Q: What does HSE06 give for Cd4Se3Te (P3m1) (+3% uniaxial strain along [0001])?
A: The calculated minimum vertical band gap is 0.805 eV.

Q: What does LDA give for TiGe (Fm-3m) (on the lattice of ZrGe) (remark: without LO-TO splitting)?
A: The highest optical phonon frequency at Γ is 232 1/cm.

Q: What does PBEsol+D3 give for CuSe (P42/mmc)?
A: The E_f is -0.01 eV atom⁻¹.
Experiment gives CuSe (P63/mmc) a formation enthalpy of -39.6 kJ/mol (at 298 K, by calorimetry).

Q: What does LDA give for TaVS5 (Pm) (at 10 GPa)?
A: The electronic density of states near the Fermi level (within about 0.2 eV) is 0.547 states/eV per atom.

Task: estimate the PBEsol result for SrFeCO2 (P4/mmm) (-4.5% uniaxial strain along [001]) (remark: doubtful).
Answer: E_strain 33.61 meV atom⁻¹

Task: estimate the SevenNet-l3i5 (machine-learned potential) result for Pd3Ag3Sn2 (Pmm2).
Answer: lowest zone-centre optic mode frequency (negative when imaginary) 47.38 1/cm

Q: What does PBE give for Sn2HfSiO8 (C2)?
A: The calculated minimum vertical band gap is 3.100 eV.

Task: estimate the SCAN result for WMoTe4 (P-6m2) (+2% biaxial strain in the (0001) plane).
Answer: effective mass of electrons 0.74 mₑ

Q: What does rev-vdW-DF2 give for IrPt3Ge2Si2 (Pm)?
A: The volume is 15.9 Å3/atom.

Q: What does PBE give for a sheet of GeBiSbTe4 (+1% uniaxial strain in its plane, at right angles to a shortest lattice vector) (remark: doubtful)?
A: The electron affinity (EA) is 4.94 eV.

Q: What does PBE give for SrCaBi (I4/mmm)?
A: The calculated electronic band gap is 0.00 eV.

Q: What does PBEsol give for V3Sb2Se3 (P-62m)?
A: The volumetric mass density is 6.763 g/cm³, the mean NN distance is 2.553 Å, the unit-cell parameter a is 7.163 Å, the unit-cell parameter c is 3.500 Å and the mean Sb-site bond distance (CN = 6) is 2.823 Å.

Q: What does HSE06@PBE give for RbLiTa2O6 (Pmm2) (+2% uniaxial strain along [100], other dimensions held)?
A: The calculated electronic band gap is 3.93 eV.

Q: What does PBE give for CuZnAlBi2 (Pmmm)?
A: The volumetric mass density is 8.020 g/cm³, the mean NN distance is 2.758 Å, the unit-cell parameter a is 3.104 Å, the cell parameter along the b axis is 3.989 Å, the unit-cell parameter c is 9.596 Å and the mean Bi-site bond distance (CN = 6) is 3.037 Å.

Task: estimate the PBE result for Hf2ZrTiO8 (Pmm2) (+1% biaxial strain in the (001) plane).
Answer: effective mass of electrons 1.34 mₑ

Task: estimate the PBE result for β-quartz SiO2 (-0.8% biaxial strain in the (11-20) plane).
Answer: unit-cell parameter a 5.087 Å, unit-cell parameter c 5.543 Å, volumetric mass density 2.390 g/cm³, mean NN distance 1.620 Å, minimum first-shell coordination distance d_min of Si 1.619 Å and distance from Si to its farthest first-shell neighbor 1.622 Å
In experiments on unstrained SiO2 (high-quartz, P6222), a = 5.038, c = 5.46 Å. In experiments on unstrained SiO2 (β-quartz, P6222), the density is 2.53 g/cm³.

Q: What does HSE06@PBE give for a freestanding sheet of ZrSn3S8?
A: The VBM depth below vacuum is 7.23 eV.

Q: What does PBE give for HfMoN2 (P-6m2) (-1.2% biaxial strain in the (11-20) plane)?
A: The unit-cell parameter a is 2.961 Å, the unit-cell parameter c is 11.34 Å, the volumetric mass density is 11.54 g/cm³, the mean NN distance is 2.217 Å, the minimum first-shell coordination distance d_min of Hf is 2.240 Å and the distance from Hf to its farthest first-shell neighbor is 2.258 Å.

Q: What does PBE+D3(BJ) give for AgO4I (I-42m) (+0.5% biaxial strain in the (001) plane)?
A: The calculated electronic band gap is 0.16 eV.
When unstrained AgO4I (I41/a) is measured, the band gap is 1.69 eV (direct).

Q: What does MACE-MPA-0 (machine-learned potential) give for Cd2CuO3 (Immm)?
A: The E_f is -0.92 eV atom⁻¹.

Q: What does PBE+D3(BJ) give for Re2Se3Te (P-3m1)?
A: The lowest zone-centre optic mode frequency (negative when imaginary) is 17.80 1/cm.

Task: estimate the rev-vdW-DF2 result for Sn2SSeTe2 (P3m1).
Answer: E_f -0.10 eV atom⁻¹

Task: estimate the PBEsol result for TaNbSi2 (R-3m).
Answer: volume 16.6 Å3/atom

Task: estimate the PW91 result for GaB2N2P (P3m1) (at 5 GPa).
Answer: effective mass of electrons 0.40 mₑ